[PBE+D3(BJ)] MoAsF (space group R3m), +2.25% uniaxial strain along [1-100]: lattice constant a = 3.079 Å, lattice constant c = 17.91 Å, density = 6.520 g/cm³, mean distance to the nearest neighbour = 2.302 Å, shortest distance from As to its first shell of neighbours = 2.530 Å, longest distance from As to its first shell of neighbours = 2.549 Å
[PBE] BVC2 (space group R3m): lattice constant a = 2.927 Å, lattice constant c = 14.53 Å, density = 3.962 g/cm³, mean distance to the nearest neighbour = 1.740 Å
[PBE] SrNi2Ge2 (space group I4/mmm), +3% uniaxial strain along [001]: lattice constant a = 4.166 Å, lattice constant c = 10.66 Å, density = 6.290 g/cm³, mean distance to the nearest neighbour = 2.566 Å, shortest distance from Sr to its first shell of neighbours = 3.312 Å, longest distance from Sr to its first shell of neighbours = 3.814 Å [expt.: unstrained SrNi2Ge2 (I4/mmm): a = 4.181, c = 10.251 Å (powder XRD)]
[r2SCAN] CaHgOS (space group P63mc), -0.8% biaxial strain in the (0001) plane: lattice constant a = 3.821 Å, lattice constant c = 12.46 Å, density = 6.089 g/cm³, mean distance to the nearest neighbour = 2.302 Å, shortest distance from S to its first shell of neighbours = 2.593 Å, longest distance from S to its first shell of neighbours = 2.593 Å
[PBEsol] Cd2STe (space group P3m1), +3% biaxial strain in the (0001) plane: lattice constant a = 4.468 Å, lattice constant c = 6.944 Å, density = 5.319 g/cm³, mean distance to the nearest neighbour = 2.617 Å, shortest distance from Cd to its first shell of neighbours = 2.525 Å, longest distance from Cd to its first shell of neighbours = 2.814 Å
[PBEsol] FePtNi2 (space group Pmma), +2.4% uniaxial strain along [100]: lattice constant a = 5.361 Å, lattice constant b = 3.493 Å, lattice constant c = 5.156 Å, density = 12.67 g/cm³, mean distance to the nearest neighbour = 2.461 Å, shortest distance from Fe to its first shell of neighbours = 2.385 Å
[PBE] TiSi2O6 (space group C222), -1% biaxial strain in the (001) plane: lattice constant a = 5.127 Å, lattice constant b = 9.397 Å, lattice constant c = 5.928 Å, density = 2.326 g/cm³, mean distance to the nearest neighbour = 1.647 Å, shortest distance from Si to its first shell of neighbours = 1.622 Å
[PBE] Ta2Mo3Co3 (space group Amm2), at 6 GPa: lattice constant a = 4.345 Å, lattice constant b = 5.173 Å, lattice constant c = 10.06 Å, density = 12.14 g/cm³, mean distance to the nearest neighbour = 2.563 Å, shortest distance from Ta to its first shell of neighbours = 2.556 Å
[PBE+D3(BJ)] WMoS2Se2 (space group P3m1): lattice constant a = 3.212 Å, lattice constant c = 24.87 Å, density = 7.498 g/cm³, mean distance to the nearest neighbour = 2.458 Å, shortest distance from W to its first shell of neighbours = 2.412 Å, longest distance from W to its first shell of neighbours = 2.531 Å
[PBE+D3(BJ)] Ga2SeS (space group R3m): lattice constant a = 3.682 Å, lattice constant c = 23.43 Å, density = 4.536 g/cm³, mean distance to the nearest neighbour = 2.409 Å, shortest distance from S to its first shell of neighbours = 2.371 Å, longest distance from S to its first shell of neighbours = 2.371 Å
[PBEsol] HfTi2NiSi4 (space group Pm), -2% biaxial strain in the (010) plane: lattice constant a = 4.949 Å, lattice constant b = 3.756 Å, lattice constant c = 6.115 Å, density = 6.561 g/cm³, mean distance to the nearest neighbour = 2.433 Å, shortest distance from Ti to its first shell of neighbours = 2.502 Å
[PBEsol] AlCu2InO4 (space group P-3m1), -1.6% biaxial strain in the (0001) plane: lattice constant a = 3.018 Å, lattice constant c = 11.67 Å, density = 6.003 g/cm³, mean distance to the nearest neighbour = 1.900 Å, shortest distance from Cu to its first shell of neighbours = 1.848 Å, longest distance from Cu to its first shell of neighbours = 1.858 Å